Computed values

Formula; Space group; experiment; Theory; Remark; Maximum zone-center phonon frequency (no LO-TO splitting) [cm-1]
wurtzite GaN; P63mc; highest zone-centre phonon = 692 cm⁻¹ (300 K, inelastic x-ray scattering); B3LYP; without LO-TO splitting; 688
rock salt LiH; -; highest zone-centre phonon = 592 cm⁻¹ (zone-centre TO phonon); vdW-DF3-opt2; without LO-TO splitting; 589
chalcopyrite ZnGeP2; -; highest zone-centre phonon = 399 cm⁻¹ (optical phonon spectroscopy); r2SCANh; without LO-TO splitting; 403
CsCl-type TlBr; Pm-3m, No. 221; zone-centre TO phonon = 43 cm⁻¹ (infrared reflectivity oscillator fit); rVV10; without LO-TO splitting; 45
GdFeO3; Pnma, No. 62; highest zone-centre phonon = 640.5 cm⁻¹ (powder, 80 K, Raman); PBE0; without LO-TO splitting; 667
normal spinel MgAl2O4; -; highest zone-centre phonon = 768 cm⁻¹ (cubic spinel, single crystal, confocal Raman); MS2; without LO-TO splitting; 766
TiS3; P21/m; highest zone-centre phonon = 562 cm⁻¹ (298 K, Ag mode, Raman); vdW-DF2; without LO-TO splitting; 513
AlTi4N3; P6_3/mmc, No. 194; highest zone-centre phonon = 596 cm⁻¹ (highest Raman-active mode, E1g, Raman spectroscopy); PBE; without LO-TO splitting; 595